compound & space group & system & method & remark & result & experiment \\
\hline
trigonal Ta2ZrV2N5 & P3m1 & - & PBEsol & - & bulk resistivity at room temperature 28.7 uOhm cm & - \\
triclinic SrCuAgGeS3Se & P1 & - & PBEsol & doubtful & static relative permittivity 16.2 & - \\
monoclinic CsLiTeBr4Cl2 & C2 & - & r²SCAN & doubtful & harmonic average of the effective mass of holes over crystal directions 5.308 m₀ & - \\
trigonal SnGe & P3m1 & +1.5% biaxial strain in the (11-20) plane, other dimensions held & PBEsol & - & lowest zone-centre optic mode frequency (negative when imaginary) 34.77 1/cm & - \\
rhombohedral Sc2TeS & R3m & +2% biaxial strain in the (11-20) plane, other dimensions held & r²SCAN & - & mean Fermi velocity ⟨v_F⟩ 2.652 10⁵ m/s; energy relative to the unstrained structure 10.77 meV atom⁻¹; mean biaxial stress (tension positive) 3.892 GPa & - \\
tetragonal HfRhPtGa & I-4m2 & - & PET-OMat-S (machine-learned potential) & - & Voigt–Reuss–Hill shear modulus 36.16 GPa; polycrystalline Young's modulus (Hill) 101.7 GPa; c11 198.0 GPa; c12 194.2 GPa; c13 142.2 GPa; c33 276.1 GPa & - \\
orthorhombic manganese telluride & Cmc21 & +2.4% uniaxial strain along [100], other dimensions held & MACE-MPA-0 (machine-learned potential) & - & frequency of the highest optical mode at Γ in the computed cell 170.8 1/cm & - \\
tetragonal aluminum arsenide & P42/mnm & -1.2% uniaxial strain along [110] & GFN1-xTB (tight binding) & - & average volume per atom 22.9 A^3/atom & unstrained AlAs (F-43m): volume 22.67 Å³/atom (diffraction) \\
monoclinic Sn4SiGe3 & Cm & +0.5% uniaxial strain along [001] & r²SCAN & - & lowest zone-centre optic mode frequency (negative when imaginary) 41.54 1/cm & - \\
tetragonal Cd6S3Se2Te & P-4m2 & - & HSE06 & - & computed E_gap 1.34 eV & - \\
MgZnTe2 & I-42d & -1% biaxial strain in the (110) plane & HSE06 & - & computed E_gap 2.71 eV & - \\
hexagonal CaBi & P63/mmc & +0.8% biaxial strain in the (0001) plane & PBEsol & - & average volume per atom 34.2 A^3/atom & - \\
rhombohedral CdAl4P4Se & R3m & - & PBEsol & - & lowest zone-centre optic mode frequency (negative when imaginary) 39.04 1/cm; mean electronic dielectric constant ε_∞ 8.209; isotropically averaged refractive index n(λ → ∞) 2.865; birefringence (n_e − n_o) 0.070 & - \\
Cs3RbSe2 & P-4m2 & - & PBEsol & - & average volume per atom 46.2 A^3/atom & - \\
TiNbRu3Al & Amm2 & - & r²SCAN & - & average volume per atom 14.5 A^3/atom & - \\
LaGa3Al2 & P-3m1 & - & MS2 & - & computed E_gap 0.00 eV & - \\
trigonal GaB2N2As & P3m1 & - & HSE06 & - & DOS within ~0.4 eV of E_F 0.113 states/eV per atom & - \\
Sc2MgO4 & R3m & - & PBEsol & - & electron band mass 0.81 m₀ & - \\
tetragonal CsKRb2Li4Te4 & I4mm & +0.75% biaxial strain in the (001) plane & PET-OMat-S (machine-learned potential) & - & energy relative to the unstrained structure 0.354 meV atom⁻¹; mean biaxial stress (tension positive) 0.231 GPa & - \\
Mo2IrRh & P4/mmm & - & PBEsol & without LO-TO splitting & highest optical phonon frequency at Γ 205 1/cm & - \\
tetragonal InGaAl2N4 & I-4 & +1.5% biaxial strain in the (001) plane & r²SCAN & - & average volume per atom 11.9 A^3/atom & - \\
tetragonal GaAl2N3 & I-4m2 & -4.5% uniaxial strain along [001] & HSE06 & - & computed smallest valence-to-conduction band gap at the same k-point 4.623 eV & GaAl2N3 (alloy, P63mc): band gap 4.87 eV (film, optical transmittance and reflectance) \\
monoclinic BaSrBi10 & C2/m & +2.25% shear strain between [010] and [100] & PBEsol & - & lowest zone-centre optic mode frequency (negative when imaginary) 16.96 1/cm & - \\
monoclinic Li4Sr3SnSiN6 & Cm & - & r2SCAN+rVV10 & doubtful & harmonic average of the effective mass of holes over crystal directions 1.164 m₀ & - \\